Simulation summary

Formula, Symmetry, Case, experimental value, Functional, Remark, Result
Mg4La, I4/m, -, -, r2SCAN, -, formation energy -0.1 eV per atom
AgPF6, Fm-3m, -, -, optB88-vdW, -, formation energy -2.2 eV per atom
Ga3AlAs4, Pm, -, -, r2SCAN, -, formation energy -0.5 eV per atom
VRuAs, F-43m, -, -, r2SCAN, -, Poisson's ratio (Hill average) 0.357; longitudinal speed of sound in a polycrystal 5.970 km/s; transverse speed of sound in a polycrystal 2.815 km/s; elastic Debye temperature 375.2 K
AlBNP, Pmc21, -, -, HSE06, doubtful: it includes the strain energy of another functional's geometry, formation energy -0.6 eV per atom
Cs2Au2HfSe3S, P1, -, -, PBEsol, -, electron effective mass 0.24 electron masses
Sc5InN6, Pmmm, -, -, AM05, -, theoretical smallest direct gap 0.359 eV
Ti4GaSn, P-6m2, -, -, PET-MAD-S 1.6 (machine-learned potential), without LO-TO splitting, highest zone-center phonon 307 cm⁻¹
Mg3BN3, P63/mmc, -, "density = 2.4 g/cm³ (hexagonal, Mg3BN3(I), low-pressure phase, calculated from lattice parameters), a = 3.545, c = 16.035 Å (diffraction)", r2SCAN, -, density 2.411 g/cm³; mean distance to the nearest neighbour 1.739 Å; lattice constant a 3.535 Å; lattice constant c 16.00 Å; shortest distance from Mg to another atom 2.038 Å
wurtzite BeO, P63mc, -, "thermal conductivity = 2.5 W/(cm K) (approximate), thermal conductivity = 370 W/(m K) (bromellite, in the basal plane), thermal conductivity = 220 W/(m K)", PBEsol, -, lowest optical phonon at the zone centre (negative if imaginary) 323.7 cm⁻¹; mean lattice thermal conductivity at 300 K 367.7 W/(m K); lattice thermal conductivity across the c axis at 300 K 368.6 W/(m K); lattice thermal conductivity along the c axis at 300 K 366.0 W/(m K); mean lattice thermal conductivity at 300 K with a single isotope of each element 375.6 W/(m K)
Fe2CoIr6, P-31m, "+4.5% biaxial strain parallel to (0001), zero out-of-plane strain", -, PBEsol, -, lowest optical phonon at the zone centre (negative if imaginary) 62.24 cm⁻¹
CdZnSi2Sb2P2, C2, -, -, r2SCAN, -, formation energy -0.1 eV per atom
Ti2Ru3AgAl2, P4/mmm, -, -, PET-OMAD-S (machine-learned potential), -, elastic constant C44 84.22 GPa; Poisson's ratio (Hill average) 0.276; longitudinal speed of sound in a polycrystal 6.024 km/s; transverse speed of sound in a polycrystal 3.352 km/s; elastic Debye temperature 458.7 K
MgHgO2, R-3m, "+2.4% uniaxial strain along [0001], other dimensions held", -, PBEsol, -, "energy relative to the unstrained cell 9.436 meV/atom; uniaxial stress, positive in tension 9.389 GPa"
LuOsSi3, I4mm, -, -, r2SCAN, -, density 8.902 g/cm³; mean distance to the nearest neighbour 2.455 Å; lattice constant a 4.113 Å; lattice constant c 9.911 Å; mean distance from the Lu site to its 17 nearest neighbours 3.199 Å
Hf2ZrS2Se4, C2/m, ε_biax = -3% in the (001) plane, -, PET-OMat-S+D3(BJ) (machine-learned potential), -, "energy relative to the unstrained cell 11.45 meV/atom; mean in-plane stress, positive in tension -2.762 GPa"
InAl3N4, Pm, ε_biax = +2% in the (010) plane, -, DD-RSH-CAM, -, theoretical band gap 3.5 eV
NiPtF6, R-3, ε_biax = +1.5% in the (10-10) plane, unstrained NiPtF6 (R-3): volume = 12.00 Å³/atom (diffraction), r2SCAN, -, volume 12 Å³ per atom
ScZrSnN, P63mc, -, -, optB88-vdW, -, density of states within about 0.2 eV of the Fermi level 0.407 states/eV per atom
Ti4GeC2S, P-6m2, on the lattice of Hf4GeC2S, -, PBEsol+DMFT, -, largest lasting moment of a d shell in the paramagnet 0.088 μB; largest instantaneous moment of a d shell 1.564 μB; mass enhancement of the quasiparticles 1.142
P2S, P21/m, -, -, r²SCAN+D3(BJ), -, volume 19 Å³ per atom
double perovskite MgLa2GeO6, -, external pressure of 5 GPa, -, G0W0+BSE, doubtful, binding energy of the lowest direct exciton 0.500 eV; energy of the lowest bright exciton 6.434 eV; refractive index at 589 nm with excitons 2.071
B19 TiAu, Pmma, ε_biax = -1% in the (100) plane, -, PBEsol+DMFT, -, largest lasting moment of a d shell in the paramagnet 0.556 μB; largest instantaneous moment of a d shell 1.738 μB; mass enhancement of the quasiparticles 1.604
Mg2PbGeSb4, I-4, -, -, MACE-MPA-0 (machine-learned potential), -, formation energy 0.0 eV per atom